First-principles data

With revPBE, we obtain for Si₃As₄ (No. 220) a density of states N(E) averaged over approximately EF ± 0.4 eV of 0.279 states/eV per atom. With PBE, we obtain for BaSrFeBiO6 (F-43m) (remark: not the ground state) a magnetic moment of 0.30 μ_B/atom. With r2SCAN, we obtain for ThCr2Si2-type SrPd₂Sb₂ (No. 139) a crystallographic density Dx of 7.587 g/cc, an average nearest-neighbour interatomic distance of 2.851 Å, a lattice parameter along the a axis of 4.649 Å, a c of 11.02 Å and a mean distance between the antimony site and the 5 closest atoms of 2.712 Å. In experiments on it, a = 4.588, c = 10.737 Å (high-temperature form, ThCr2Si2 type). Calculations on HfFe6Ge6-type LuMn₆Sn₆ (spin-unpolarized) with r2SCAN (remark: doubtful) yield a density of states N(E) averaged over approximately EF ± 0.4 eV of 1.553 states/eV per atom. With PBE+D3(BJ), we obtain for zirconium platinum sulfide (ZrPtS₄) (No. 10) (ε_[010] = -1.5%, uniaxial) a directional harmonic mean hole mass ⟨1/mh*⟩⁻¹ of 0.547 m_e, a strain-induced change in total energy of 2.149 meV per atom and a σ_uniaxial (tensile > 0) of -2.284 GPa. Calculations on nickel phosphorus trisulfide (No. 12) ((001) biaxial strain, ε∥ = +1%, ε⊥ = 0) with HSE06 yield a calculated energy gap of 2.85 eV. Experiment gives unstrained NiPS3 (C2/m) a band gap of 1.6 eV. With optB88-vdW, we obtain for intermetallic PtIrCu₂ (No. 160) a V/N of 13.8 Å^3/atom. Calculations on cobalt magnesium germanide (Co₄MgGe) (No. 187) with PW91 yield a V/N of 12.1 Å^3/atom. Calculations on magnesium cadmium tin oxide (MgCdSn₂O₆) (No. 146) (ε_[11̄00] = +1%, uniaxial) with PBEsol yield a V/N of 12.2 Å^3/atom. With PBEsol, we obtain for SrHfO3 (Imma) (remark: without LO-TO splitting) a highest phonon wavenumber at q = 0 (without LO–TO splitting) of 820 cm^-1. With PET-OMat-S (machine-learned potential), we obtain for strontium manganese cobalt oxide (Sr₂MnCoO₆) (No. 123) a stiffness matrix element C44 of 87.41 GPa. Calculations on ordered ZnS₀.₅Se₀.₅ (No. 31) with PBE yield a calculated energy gap of 1.63 eV. With PBEsol, we obtain for barium manganese sulfide (BaMnS₃) (No. 194) a V/N of 20.8 Å^3/atom. With PBEsol, we obtain for TaNbRu2Co2 (Imm2) a density of states N(E) averaged over approximately EF ± 0.2 eV of 1.338 states/eV per atom. Calculations on MgZn7O8 (Pm) (+0.8% uniaxial strain along [010]) with PBE yield a maximum first-shell Mg–neighbour separation r_max of 1.997 Å and an average strain perpendicular to the loading direction of -0.282 %. With rev-vdW-DF2, we obtain for ordered Ge₀.₅Si₀.₅C (No. 187) an E_f of 0.57 eV/atom. Calculations on wurtzite gallium nitride (No. 186) ((0001) biaxial strain, ε∥ = +4.5%, ε⊥ = 0) with PBE yield an average nearest-neighbour interatomic distance of 2.003 Å, a shortest N–neighbor distance in the first coordination shell of 2.003 Å and a maximum first-shell N–neighbour separation r_max of 2.038 Å. Calculations on InAl₂BP₄ (No. 160) with PBEsol yield a calculated energy gap of 0.34 eV. Calculations on ZrGeO4 (R-3m) with PET-OMat-S (machine-learned potential) yield a lowest zone-center optical phonon frequency (negative if imaginary) of -90.98 cm^-1. Calculations on magnesium tin nitride (No. 160) with HSE06 yield a calculated smallest direct gap of 0.586 eV. Experiment gives MgSnN2 (alloy, Fm-3m) a band gap of 2.3 eV. Calculations on GaAl2B2N5 (R3m) with PBEsol yield a static dielectric constant κ of 10.9. Calculations on LiCuS2 (Pnnm) with mBJ yield a calculated energy gap of 0.78 eV. Calculations on SnGe3Si2N8 (Pm) (+0.8% uniaxial strain along [100]) with PBE+D3(BJ) (remark: doubtful) yield a directional harmonic mean hole mass ⟨1/mh*⟩⁻¹ of 1.658 m_e. Calculations on Sn3Se2Te (P-3m1) (+1.5% biaxial strain in the (0001) plane) with PBEsol (remark: without LO-TO splitting) yield a highest phonon wavenumber at q = 0 (without LO–TO splitting) of 149 cm^-1.